Computed values

| Crystal | Space group | Case | measured | Method | Remark | Result |
|---|---|---|---|---|---|---|
| thortveitite-type Sc2Ge2O7 | C2/m | - | - | hybrid DFT (HSE06) | - | calculated minimum vertical gap between the valence and conduction bands 6.37 eV; calculated energy gap including spin-orbit interaction 6.34 eV |
| MnCoAl2 intermetallic | I4/mmm | (111) surface | - | DFT (r2SCAN) | - | vacuum work function 4.2 eV |
| manganese gold nitride (Mn3AuN) | Pm-3m | - | - | DFT (r2SCAN) | - | formation energy -0.5 eV/atom |
| ScPtBi intermetallic | P4/nmm | - | - | DFT (r2SCAN) | - | magnetic moment per atom 0.0 Bohr magnetons per atom |
| YPtCu intermetallic | Pnma | - | - | DFT (r2SCAN) | - | formation energy -0.9 eV/atom |
| rocksalt YS | Fm-3m | - | volume = 20.65 Å³/atom (diffraction) | DFT (r2SCAN) | - | volume 21 Å^3/atom |
| TaMoO5 | C2/c | - | - | DFT (HSE06) | - | HSE06 starting-point band gap for G0W0 1.48 eV |
| Sr2OI2 | Ibam | - | - | diffusion Monte Carlo on cohesion (with LDA's fixed nodes) | - | diffusion Monte Carlo cohesive energy 4.18 eV/atom |
| strontium tin sulfide (Sr3SnS4) | Cmmm | (201) surface | - | r2SCAN+rVV10 | - | ionisation energy 4.1 eV |
| neodymium ruthenium phosphide (Nd5Ru19P12) | P-62m | - | - | DFT (r2SCAN) | 4f moments left out | magnetic moment per atom 0.0 Bohr magnetons per atom |
| PdSn intermetallic | Pnma | - | band gap = 0 eV (B31, a metal, no gap) | PBEsol+DMFT at 600 K with a fixed double counting, paramagnetic | - | paramagnetic DMFT band gap 0.0 eV; m*/m_DFT from DMFT 1.01; coefficient of the T-linear electronic heat capacity per formula unit in DMFT 1.2 mJ/(mol K²); maximum instantaneous local moment along a single axis (DMFT) 0.70 Bohr magnetons; max. long-lived local moment mz (DMFT, PM phase) 0.00 Bohr magnetons |
| BaErCuSe3 | Cmcm | - | - | hybrid DFT (HSE06) | - | mass per unit volume 6.53 g/cm^3; formation energy with respect to competing phases -56 meV per atom |
| barium tin oxide (BaSnO3) | R-3 | - | BaSnO3 (Pm-3m): shear modulus = 99.9 GPa (ceramic, 298 K, 95% dense), Young's modulus = 244 GPa (powder, ultrasonic pulse-echo) | DFT (r2SCAN) | - | shear modulus μ 40 GPa; tensile modulus 106 GPa |
| calcium yttrium manganese germanide (CaYMn4Ge4) | P4/mmm | - | - | DFT (r2SCAN) | - | bulk modulus B 74 GPa |
| iron cobalt boride (FeCo2B) | Pnma | (111) surface | - | DFT (r2SCAN) | - | surface formation energy 2.7 J/m² |
| vanadium oxide (VO2) | C2 | (100) surface | VO2 (P21/c): work function = 4.81 eV | DFT (r2SCAN) | - | vacuum work function 5.2 eV |
| B2 TiBe(110) slab | - | - | - | DFT (r2SCAN) | - | surface formation energy 2.7 J/m² |
| full-Heusler Ni2MnSb(111) slab | - | - | - | DFT (r2SCAN) | - | vacuum work function 4.8 eV |
| TiRuAs | Ima2 | - | - | DFT (r2SCAN) | - | formation energy -0.8 eV/atom |
| PdAl2 intermetallic | Fm-3m | type: rutile | - | a second structure type | - | ΔV/V_initial (initial phase → rutile phase) 13.0 %; calculated Eg^KS(rutile phase) − Eg^KS(initial phase) 0.00 eV |
| cubic perovskite AgMgF3 | - | - | - | AFQMC on cohesion (with the RPA's size correction) | - | AFQMC cohesive energy 4.161 eV/atom; ratio of the correlation contribution to the total cohesive energy 26 % |
| B2O3-I(01-11) slab | - | - | B2O3 (phase not stated): mean surface energy = 0.096 J/m² (solid) | DFT (r2SCAN) | - | surface formation energy 0.4 J/m² |
| HfFe3Co8Ga4 intermetallic | R-3m | - | - | DFT (r2SCAN) | - | shear modulus μ 94 GPa; tensile modulus 242 GPa |
| titanium aluminum antimonide (Ti5AlSb2) | I4/mcm | - | - | DFT (r2SCAN) | - | formation energy -0.6 eV/atom |
| yttrium vanadium oxide (Y3VO6) | R-3 | - | - | DFT (HSE06) | - | HSE06 starting-point band gap for G0W0 3.11 eV |
| potassium zinc antimonide (KZnSb) | P6_3/mmc | - | volume = 31.24 Å³/atom (diffraction) | AFQMC on the volume (with the RPA's size correction) | - | bulk modulus from auxiliary-field quantum Monte Carlo 23 GPa; AFQMC equilibrium volume 30.65 Å^3/atom; relative change in cell volume on going from DFT to auxiliary-field QMC -1.7 % |
| KInO2 | R-3m | - | - | r2SCAN+rVV10 | - | shear modulus μ 57 GPa; tensile modulus 144 GPa |
| titanium copper silicide (Ti2CuSi4) | Cmcm | - | - | DFT (r2SCAN) | - | magnetic moment per atom 0.0 Bohr magnetons per atom |
| sodium gallium oxide (NaGa5O8) | Cm | - | - | hybrid DFT (HSE06) | - | volume 11 Å^3/atom |
| Sc2GeS(10-14) slab | R-3m | - | - | DFT (r2SCAN) | - | surface formation energy 0.8 J/m² |
| barium vanadium oxide (Ba5V5O14) | P-3m1 | (10-10) surface | - | DFT (r2SCAN) | - | surface formation energy 0.9 J/m² |
| K2Al2As2O7 | P-3m1 | - | - | DFT (r2SCAN) | - | bulk modulus B 61 GPa |